First-principles data

## C6H2Br2N2O (P212121, #19)
HSE06+D3(BJ) results
remark: doubtful: it includes the strain energy of another functional's geometry
formation energy: 0.13 eV/atom

## AlRh6Zr (P4/mmm, #123)
SevenNet-0 (machine-learned potential) results
formation energy: -0.62 eV/atom

## Mo3Cd (Pm-3n)
HSE06 results
formation energy: 0.43 eV/atom

## VPt2S6 (C2/m, #12)
HSE06 results
remark: doubtful: it includes the strain energy of another functional's geometry
formation energy: -0.57 eV/atom

## Fe2Mn (C2/m)
LDA results
remark: doubtful: it includes the strain energy of another functional's geometry
formation energy: 0.00 eV/atom

## Co3Ta (P63/mmc, #194)
BEEF-vdW results
formation energy: -0.19 eV/atom

## SnGeSi3 (Imm2)
vdW-DF2 results
remark: doubtful: it includes the strain energy of another functional's geometry
formation energy: 0.17 eV/atom

## Zn2HgTe3 (Cm, #8), Cm-ordered
LDA results
remark: doubtful: it includes the strain energy of another functional's geometry
formation energy: -0.26 eV/atom

## BiVF6 (R-3)
PBEsol results
formation energy: -2.60 eV/atom

## Al4RuPt2 (R3m, #160)
r2SCAN results
formation energy: -0.41 eV/atom

## Sn2Ge2SeTe3 (Cm, #8)
PBEsol results
formation energy: -0.21 eV/atom

## CrFrTe2 (R-3m, #166)
r2SCAN results
formation energy: -0.75 eV/atom

## GaAlAu2S4 (I222, #23)
LDA results
formation energy: -0.63 eV/atom

## In2NiIr2Ti3Si (Amm2, #38)
PBEsol results
formation energy: -0.64 eV/atom

## Pb2CdSn2S5 (R-3m)
HSE06 results
formation energy: -0.46 eV/atom

## Au2Zn2F7 (C2/m)
PBEsol results
formation energy: -1.43 eV/atom

## lithium aluminum oxide (LiAlO2) (Cm, #8)
HSE06 results
formation energy: -2.75 eV/atom
measured: LiAlO2 (P41212): formation enthalpy = -1190 kJ/mol (298 K, Kubaschewski's thermochemical tables)

## niobium gallium carbide (Nb2GaC) (R-3m, #166)
r2SCAN-L results
formation energy: -0.51 eV/atom

## LaCuSe (P4/nmm)
PBEsol results
formation energy: -0.71 eV/atom

## Ti5Co6Mo (Cmmm, #65)
PBEsol results
formation energy: -0.30 eV/atom

## RhMo2Ta3 (P4/mmm, #123)
RPA@r2SCAN results
formation energy: -0.29 eV/atom

## InSc4N5 (I4/m, #87)
LAK results
remark: doubtful: it includes the strain energy of another functional's geometry
formation energy: -1.65 eV/atom

## Ni3IrGe2Si2 (Amm2, #38)
HSE06 results
remark: doubtful: it includes the strain energy of another functional's geometry
formation energy: -0.39 eV/atom

## Ga2Hf5C3 (R-3m, #166)
r2SCAN results
formation energy: -0.97 eV/atom

## wolframite-type NiMoO4 (P2/c)
AM05 results
remark: doubtful: it includes the strain energy of another functional's geometry
formation energy: -1.54 eV/atom
measured: NiMoO4 (C2/m): formation enthalpy = -251.3 kcal/mol (298 K)

## GaZnAu2Y4 (R-3m, #166)
SOGGA results
formation energy: -0.64 eV/atom

## VCsBr6 (F-43m, #216)
PET-OMat-S (machine-learned potential) results
formation energy: -1.11 eV/atom

## PtRu2Lu3 (P4/mmm, #123)
LDA results
remark: doubtful: it includes the strain energy of another functional's geometry
formation energy: -0.69 eV/atom

## Ni3Pt5 (P4/mmm, #123), ferromagnetic
r2SCAN results
remark: doubtful: it includes the strain energy of another functional's geometry
formation energy: -0.12 eV/atom

## Zn2AgLaSi (Imm2, #44)
vdW-DF-cx results
remark: doubtful: it includes the strain energy of another functional's geometry
formation energy: -0.42 eV/atom

## Au12InSn2 (I4/m)
r2SCAN results
formation energy: -0.04 eV/atom

## Pb2Sc2Mg (P4/mbm, #127)
SevenNet-l3i5 (machine-learned potential) results
formation energy: -0.32 eV/atom